DFT results

BEEF-vdW gives WNb2S4Se2 (space group P3m1, trigonal) an electronic density of states near the Fermi level (within about 0.2 eV) of 0.720 states/eV per atom.
r2SCAN+rVV10 gives Pt6Cu2Zn (space group Fmmm) an electronic density of states near the Fermi level (within about 0.2 eV) of 0.830 states/eV per atom.
DFT-PBEsol gives Zr2Ti4GeAs2 (space group Amm2) (at 1.5 GPa) an electronic density of states near the Fermi level (within about 0.2 eV) of 0.577 states/eV per atom.
HISS predicts that Nb2Ti3V4 (space group P-3m1, trigonal) has an electronic density of states near the Fermi level (within about 0.2 eV) of 0.528 states/eV per atom.
DFT-HSE06 gives Co2ZrSi2 (space group I4/mmm, tetragonal) ((100) in-plane biaxial strain of +1.5%) an electronic density of states near the Fermi level (within about 0.2 eV) of 0.290 states/eV per atom.
DFT-r2SCAN predicts that AgScInAl (space group Pmmm, orthorhombic) (in the MgScInAl lattice) has an electronic density of states near the Fermi level (within about 0.2 eV) of 0.527 states/eV per atom and a Fermi-surface average of vF of 6.407 10⁵ m/s.
r2SCAN+SOC predicts that CeSF (space group P4/nmm) has an electronic density of states near the Fermi level (within about 0.2 eV) of 1.565 states/eV per atom, a max. atomic spin moment ms of 0.925 μB and a highest atom-resolved orbital moment mL in absolute value of 0.353 μB.
Measurements on Mn3Ge (P63/mmc) find an ordered moment of 2.2 μB (for Mn, give or take 0.1, at 10 K, by polarised neutron diffraction, on a single crystal). DFT-r2SCAN gives Mn3Ge (space group P63/mmc) (at 12 GPa) an electronic density of states near the Fermi level (within about 0.2 eV) of 0.667 states/eV per atom, a spin polarisation in the vicinity of the Fermi level of -23.06 % and a max. atomic spin moment ms of 1.794 μB.
DFT-PBEsol gives MoCo7 (space group Pmmm, orthorhombic) an electronic density of states near the Fermi level (within about 0.2 eV) of 1.295 states/eV per atom, a spin polarisation in the vicinity of the Fermi level of -39.77 % and a max. atomic spin moment ms of 1.605 μB.
DFT-r2SCAN gives AlTa3C4 (space group C2/m, monoclinic) (in the ZrTa3C4 lattice) an electronic density of states near the Fermi level (within about 0.2 eV) of 0.246 states/eV per atom.
LAK predicts that TiNi2Ga (space group P4/mmm, tetragonal) ((001) in-plane biaxial strain of +1.6%, no out-of-plane cell relaxation) has an electronic density of states near the Fermi level (within about 0.2 eV) of 0.741 states/eV per atom and a Fermi-surface average of vF of 2.704 10⁵ m/s.
HSE12s predicts that AuIn2SnBi (space group P3m1, trigonal) ((0001) in-plane biaxial strain of +1.5%) has an electronic density of states near the Fermi level (within about 0.2 eV) of 0.380 states/eV per atom.